{"formula": "YScGaN3", "sg": "P3m1", "xc": "PET-MAD-S 1.6 (machine-learned potential)", "remark": "without LO-TO splitting", "highest Γ-point phonon frequency [cm⁻¹]": 665}
{"formula": "ZnSiN2", "sg": "R-3m", "case": "+1.6% biaxial strain in the (0001) plane, other dimensions held", "xc": "mBJ", "harmonic average of the effective mass of holes over crystal directions [mₑ]": 0.753}
{"formula": "kotulskite (PdTe)", "case": "under an applied pressure of 3 GPa", "xc": "rev-vdW-DF2", "lowest zone-center optical phonon frequency (negative if imaginary) [cm⁻¹]": 85.72}
{"formula": "body-centered cubic Ba", "measured": "shear modulus 4.8 GPa (bcc (A2), 298 K), Young's modulus 12.8 GPa (A2, 298 K), C11 12.6 GPa (single crystal), C12 8 GPa (single crystal), C44 9.5 GPa (300 K, inelastic neutron scattering)", "xc": "PBEsol", "density of states within about 0.4 eV of the Fermi energy [states/eV per atom]": 1.402, "arithmetic mean of the Voigt and Reuss shear moduli [GPa]": 6.32, "polycrystalline Young's modulus (Hill) [GPa]": 15.44, "second-order elastic constant C11 [GPa]": 12.74, "second-order elastic constant C12 [GPa]": 7.50, "second-order elastic constant C44 [GPa]": 11.23}
{"formula": "zinc-blende GaAs", "sg": "F-43m", "case": "at 3 GPa", "measured": "GaAs (F-43m) at ambient pressure: Poisson's ratio 0.24, longitudinal speed of sound 5.12 km/s, transverse speed of sound 3.35 km/s (300 K), Debye temperature 360 K (300 K)", "xc": "PBEsol", "Hill-averaged Poisson ratio": 0.273, "isotropic aggregate VP [km/s]": 5.084, "speed of sound (shear waves, polycrystal) [km/s]": 2.841, "Debye temperature derived from elastic moduli [K]": 336.9}
{"formula": "W2Al3", "sg": "I4/mmm", "xc": "PET-OMAD-S (machine-learned potential)", "lowest zone-center optical phonon frequency (negative if imaginary) [cm⁻¹]": 110.6}
{"formula": "ordered Zr0.5Ti0.5O2", "sg": "I-4m2", "xc": "rigid-ion Morse (force field)", "average volume per atom [Å^3/atom]": 12.9}
{"formula": "C54-TiSi2", "measured": "volume 14.14 Å³/atom (diffraction)", "xc": "PBE", "average volume per atom [Å^3/atom]": 14.2}
{"formula": "Ru3Ir", "sg": "P-6m2", "xc": "PBEsol", "crystal density [g cm⁻³]": 15.24, "average nearest-neighbor distance [Å]": 2.630, "length of lattice vector a [Å]": 2.700, "c [Å]": 8.550, "average distance from the Ir site to its 12 nearest neighbors [Å]": 2.689}
{"formula": "hexagonal Li3P", "sg": "P63/mmc", "case": "-1% biaxial strain in the (11-20) plane", "xc": "LDA", "average electron effective mass [mₑ]": 0.28}
{"formula": "1T-SnS2", "case": "uniaxially strained by -1.5% along [1-100]", "measured": "unstrained SnS2 (P-3m1): bulk modulus 27.9 GPa", "xc": "PBE+D3(BJ)", "bulk elastic modulus [GPa]": 37}
{"formula": "TaZr2C2N", "sg": "P3m1", "xc": "r2SCAN", "density of states within about 0.2 eV of the Fermi energy [states/eV per atom]": 0.277, "arithmetic mean of the Voigt and Reuss shear moduli [GPa]": 178.9, "polycrystalline Young's modulus (Hill) [GPa]": 438.0, "second-order elastic constant C11 [GPa]": 496.2, "second-order elastic constant C12 [GPa]": 138.6, "second-order elastic constant C13 [GPa]": 159.1}
{"formula": "L12 Ni3Ge", "sg": "Pm-3m", "case": "at 12 GPa", "xc": "SevenNet-0 (machine-learned potential)", "remark": "without LO-TO splitting", "highest Γ-point phonon frequency [cm⁻¹]": 270}
{"formula": "BaAlGeH", "sg": "P3m1", "xc": "PBEsol on HSE06 bands + SOC", "one-third of the trace of the electron mobility tensor at 300 K [cm2/V·s]": 129.6, "electron mobility perpendicular to the c axis at 300 K [cm2/V·s]": 171.3, "electron mobility μe in the c direction at 300 K [cm2/V·s]": 46.09, "μp at 300 K (isotropic average) [cm2/V·s]": 162.3, "basal-plane hole mobility at 300 K [cm2/V·s]": 201.8, "hole mobility along the c axis at 300 K [cm2/V·s]": 83.52}
{"formula": "AlBN2", "sg": "R3m", "xc": "PBEsol", "average volume per atom [Å^3/atom]": 8.2}
{"formula": "hcp Mg", "sg": "P6_3/mmc", "xc": "MEAM (force field)", "lowest zone-center optical phonon frequency (negative if imaginary) [cm⁻¹]": 139.1}